{"compound": "CdF4Zn", "space_group": "I41/a", "method": "HSE06", "computed E_g^dir [eV]": 5.98, "computed E_g (with SOC) [eV]": 5.87}
{"compound": "Ga3IO8", "space_group": "Cmmm", "method": "optB86b-vdW", "ΔE_f [eV/atom]": -1.3}
{"compound": "RuIrSbTeS2", "space_group": "P21", "method": "HSE06", "computed E_g^dir [eV]": 2.04, "computed E_g (with SOC) [eV]": 1.29}
{"compound": "Br6GeZn", "space_group": "C2/c", "method": "HSE06", "computed band gap E_g [eV]": 4.3}
{"compound": "Al7Mg2", "space_group": "P-31m", "method": "r2SCAN", "V/N [Å³ per atom]": 17}
{"compound": "Co2CuIrTe6", "space_group": "P-31m", "method": "r2SCAN", "theoretical density [g/cm³]": 8.59, "energy above the lowest-energy combination of other phases [meV/atom]": 66, "E_coh per atom [eV/atom]": 3.57, "Fermi-level density of states [per eV per atom]": 0.44}
{"compound": "LaRu4Si4Y", "space_group": "P4/nmm", "method": "r2SCAN", "theoretical density [g/cm³]": 7.18, "energy above the lowest-energy combination of other phases [meV/atom]": 3, "E_coh per atom [eV/atom]": 6.14, "Fermi-level density of states [per eV per atom]": 0.44}
{"compound": "BrCd2Cl5CsRb", "space_group": "Pmc21", "method": "r²SCAN+rVV10", "E_b (hydrogenic donor) [meV]": 70.97, "effective Bohr radius of a hydrogenic donor [Å]": 11.3, "total (electronic + ionic) dielectric constant ε_0 for screening of a point charge": 9.9}
{"compound": "AlInP2", "space_group": "Pna21", "method": "evGW0", "computed band gap E_g [eV]": 2.8, "experimental value": "In0.5Al0.5P (zincblende random alloy, F-43m): smallest direct gap = 2.6 eV (film, low-temperature optical absorption)"}
{"compound": "Co2CrGe Heusler alloy", "system": "(331) surface", "method": "r2SCAN", "vacuum work function [eV]": 4.2}
{"compound": "O12Sc7V", "space_group": "C2/c", "method": "HSE06", "computed band gap E_g [eV]": 3.6}
{"compound": "GaLi4S6SbSe2Zn2", "space_group": "C2", "method": "G₀W₀@r²SCAN", "one-shot GW band gap [eV]": 2.79}
{"compound": "rhombohedral perovskite CuLaO3", "method": "r2SCAN", "shear modulus μ [GPa]": 69, "Young's modulus (Y) [GPa]": 184}
{"compound": "AsSe2", "space_group": "C2", "method": "r²SCAN+rVV10", "V/N [Å³ per atom]": 26}
{"compound": "C4InSbTa4Zr2", "space_group": "P3m1", "method": "r2SCAN", "total magnetic moment per atom [Bohr magnetons per atom]": 0.0}
{"compound": "KSeTe2Th2", "space_group": "P-3m1", "system": "(01-13) surface", "method": "r2SCAN", "vacuum work function [eV]": 2.3}
{"compound": "LaPaO4", "space_group": "I41/amd", "system": "ion: O, by: vacancy, directions: 3", "method": "HSE06 (on a learned potential's structures, which DFT didn't relax again where its forces were small, with any size correction from that potential's own relaxations, and in HSE06's lattice)", "HSE06 hybrid-functional 3D percolation barrier for oxygen vacancy hopping [eV]": 0.38}
{"compound": "KZr2N3", "space_group": "I4/mmm", "method": "PBEsol", "V/N [Å³ per atom]": 16}
{"compound": "TiHgGa2", "space_group": "P4/mmm", "system": "(212) surface", "method": "r2SCAN", "vacuum work function [eV]": 4.3}
{"compound": "B4SiTa3W", "space_group": "Pmmn", "method": "r2SCAN", "compression modulus [GPa]": 294}
{"compound": "HfIrGa5", "space_group": "P4/mmm", "method": "r2SCAN", "V/N [Å³ per atom]": 17}
{"compound": "TiAgB", "space_group": "P-3m1", "method": "r2SCAN", "total magnetic moment per atom [Bohr magnetons per atom]": 0.0}
{"compound": "Zr5In4C4", "space_group": "P-3m1", "method": "r2SCAN", "theoretical density [g/cm³]": 6.86, "energy above the lowest-energy combination of other phases [meV/atom]": 27, "E_coh per atom [eV/atom]": 5.98, "Fermi-level density of states [per eV per atom]": 0.23}
{"compound": "Ca3O8V2", "space_group": "R-3c", "method": "HSE06", "computed band gap E_g [eV]": 5.0, "experimental value": "Ca3O8V2 (R3c): optical gap = 3.5 eV (fundamental absorption boundary, optical absorption)"}
{"compound": "Co7AsP3", "space_group": "I4/mmm", "method": "r2SCAN", "theoretical density [g/cm³]": 7.17, "energy above the lowest-energy combination of other phases [meV/atom]": 41, "E_coh per atom [eV/atom]": 4.56, "Fermi-level density of states [per eV per atom]": 0.49}
{"compound": "B2HfNiO6", "space_group": "R-3", "method": "r²SCANh", "ΔE_f [eV/atom]": -2.8}
{"compound": "Li2O3Sn", "space_group": "C2/m", "system": "neutral oxygen vacancy", "method": "r2SCAN", "total magnetic moment change ΔM upon vacancy formation [μB]": 0.00}
{"compound": "Co2NiSc2Si", "space_group": "Cmcm", "method": "r2SCAN", "ΔE_f [eV/atom]": -0.6}
{"compound": "Al2Ga3Sc", "space_group": "P-3m1", "system": "(10-10) surface", "method": "r2SCAN", "γ_surf [J/m^2]": 1.0}
{"compound": "Zn4GaAl5Se12", "space_group": "P1", "system": "(110) surface, another cut", "method": "r2SCAN", "remark": "may be polar", "γ_surf [J/m^2]": 0.5}
{"compound": "AlLa3MgS7", "space_group": "P63", "method": "r²SCAN+rVV10", "total magnetic moment per atom [Bohr magnetons per atom]": 0.0}
{"compound": "InIrSb", "space_group": "F-43m", "method": "r2SCAN", "V/N [Å³ per atom]": 22}